First-principles data

Within r2SCAN, a (021)-oriented surface of Fe2Co (Cmcm) is found to have an E_vac − EF of 3.92 eV.

Within r²SCAN+rVV10, Ba4Ti3O10 (Cmce) is found to have a magnetization M of 0.00 μ_B/atom.

Substitutional Mn on the Sn site in ordered Mg0.5Zn0.5SnAs2 (I-4) was studied in the study of a defect (r²SCAN+rVV10, along one configuration coordinate), where its defect luminescence FWHM at 300 K equals 0.19 eV and its Huang-Rhys factor of the defect equals 5.2.

Within HSE06+D3, GaS2 (P-1) is found to have a calculated energy band gap of 2.16 eV.

Ca4Hg3Sb (I4/mmm) was studied in r2SCAN, where its bulk modulus B equals 42 GPa.

Ca4BiBr5 (C2/m) was studied in r²SCAN+rVV10, where its shear modulus of elasticity equals 13 GPa and its Young's modulus E equals 32 GPa.

Within r2SCAN, La3Ni2Si2N3 (I4/mmm) is found to have a calculated energy band gap of 0.00 eV.

Within HSE06, thortveitite-type Mg2As2O7 (C2/m) is found to have an average volume per atom of 11.8 Å3/atom. In the lab, Mg2As2O7 (C2/m) shows a volume of 11.77 Å³/atom (diffraction).